DFT results

Task: estimate the PET-OMat-S (machine-learned potential) result for Co4Ge4Ta3 in Immm (remark: without LO-TO splitting).
Answer: highest zone-center phonon 324 cm-1

Task: estimate the PBEsol result for Al7NiPt2Ru4 in C2/m (remark: without LO-TO splitting).
Answer: highest zone-center phonon 384 cm-1

Q: What does r²SCAN+D3(BJ) give for Ga2SeS in R3m (+2% biaxial strain in the (0001) plane) (remark: without LO-TO splitting)?
A: The highest zone-center phonon is 328 cm-1.
As measured, unstrained GaSe0.5S0.5 (alloy, layered hexagonal, P63/mmc) has a highest zone-centre phonon of 340 cm⁻¹ (Raman spectroscopy).

Task: estimate the HSE06 result for AgMgPd2 in P4/mmm (remark: without LO-TO splitting).
Answer: highest zone-center phonon 228 cm-1

Task: estimate the MACE-MPA-0 (machine-learned potential) result for C2Cr2Hf3N3 in R3m (remark: without LO-TO splitting).
Answer: highest zone-center phonon 576 cm-1

Q: What does MACE-MPA-0 (machine-learned potential) give for Li5PS in P4/mmm (remark: without LO-TO splitting)?
A: The highest zone-center phonon is 437 cm-1.

Task: estimate the MACE-MPA-0 (machine-learned potential) result for Ni8Li3ZnGe4 in I4/mmm (remark: without LO-TO splitting).
Answer: highest zone-center phonon 440 cm-1

Q: What does PET-OMat-S (machine-learned potential) give for Ag3Pt5 in Amm2 (remark: without LO-TO splitting)?
A: The highest zone-center phonon is 183 cm-1.

Q: What does PBEsol give for La2TaPt4Si3 in P-4m2 (remark: without LO-TO splitting)?
A: The highest zone-center phonon is 359 cm-1.

Task: estimate the PBEsol result for MgPd5Cu2 in I4/mmm (remark: without LO-TO splitting).
Answer: highest zone-center phonon 266 cm-1

Task: estimate the PBEsol result for MoFeIr2 in Pmmm (remark: not the ground state; without LO-TO splitting).
Answer: highest zone-center phonon 239 cm-1

Task: estimate the WC result for MgPbSe2 in P4/mmm (remark: without LO-TO splitting).
Answer: highest zone-center phonon 140 cm-1

Task: estimate the r²SCAN+D3(BJ) result for C6H8N2O2 in P21/c (pressurized to 3 GPa) (remark: without LO-TO splitting).
Answer: highest zone-center phonon 3203 cm-1

Task: estimate the PBEsol result for Zr6NO in R-3 (remark: without LO-TO splitting).
Answer: highest zone-center phonon 520 cm-1

Task: estimate the r2SCAN result for ordered CdS0.75Te0.25 in Pm (remark: without LO-TO splitting).
Answer: highest zone-center phonon 281 cm-1

Q: What does HSE06+D3 give for CS2 in Pnma (pressurized to 0.5 GPa) (remark: without LO-TO splitting)?
A: The highest zone-center phonon is 1575 cm-1.
As measured, CS2 (Cmce) at ambient pressure has a highest zone-centre phonon of 1530 cm⁻¹ (ATR infrared).

Q: What does r2SCAN give for N4ScTi3 in P63/mmc (remark: without LO-TO splitting)?
A: The highest zone-center phonon is 633 cm-1.

Q: What does EAM (force field) give for AgAl6Cu2Ni in P3m1 (remark: without LO-TO splitting)?
A: The highest zone-center phonon is 304 cm-1.

Task: estimate the MACE-MPA-0 (machine-learned potential) result for Co2LiSbSe4 in I-42m (remark: without LO-TO splitting).
Answer: highest zone-center phonon 356 cm-1

Task: estimate the PBEsol result for AlRu5W2 in Amm2 (remark: without LO-TO splitting).
Answer: highest zone-center phonon 353 cm-1

Q: What does EAM (force field) give for Ag2Au5Zr in I4/mmm (remark: without LO-TO splitting)?
A: The highest zone-center phonon is 166 cm-1.

Task: estimate the PET-OMat-S (machine-learned potential) result for CaRh5 in P6/mmm (remark: without LO-TO splitting).
Answer: highest zone-center phonon 245 cm-1

Task: estimate the SevenNet-l3i5 (machine-learned potential) result for YGa2AlN4 in I-4 (remark: without LO-TO splitting).
Answer: highest zone-center phonon 614 cm-1

Task: estimate the PBEsol result for ordered ScAs0.5Sb0.5 in P63/mmc (remark: without LO-TO splitting).
Answer: highest zone-center phonon 268 cm-1

Q: What does PET-MAD-S 1.6 (machine-learned potential) give for Br6K2Ta in Fm-3m (remark: without LO-TO splitting)?
A: The highest zone-center phonon is 213 cm-1.

Q: What does PBEsol give for AgCa2Pt4Sb3 in P-4m2 (remark: without LO-TO splitting)?
A: The highest zone-center phonon is 227 cm-1.

Q: What does Tersoff (force field) give for Ge-IV (remark: without LO-TO splitting)?
A: The highest zone-center phonon is 300 cm-1.
Measurements on Ge (diamond, Fd-3m) find a highest zone-centre phonon of 300.7 cm⁻¹ (single crystal, 298 K, Raman scattering).

Q: What does PBEsol give for Mg2N3Sb in C2/c (remark: without LO-TO splitting)?
A: The highest zone-center phonon is 711 cm-1.

Q: What does rVV10 give for ferrocene (C10H10Fe) in P21/c (remark: without LO-TO splitting)?
A: The highest zone-center phonon is 3162 cm-1.
In experiments on it, the highest zone-centre phonon is 3101 cm⁻¹ (single crystal, 295 K, ATR-FTIR).

Q: What does PET-MAD-S 1.6 (machine-learned potential) give for Cu6Ti2W in P6/mmm (remark: without LO-TO splitting)?
A: The highest zone-center phonon is 268 cm-1.

Q: What does PET-MAD-S 1.6 (machine-learned potential) give for Cd3S3SeZn in P4/mmm (remark: without LO-TO splitting)?
A: The highest zone-center phonon is 275 cm-1.

Q: What does r²SCAN+D3(BJ) give for C10H4Br2N4S4 in P21/c (pressurized to 3 GPa) (remark: without LO-TO splitting)?
A: The highest zone-center phonon is 3265 cm-1.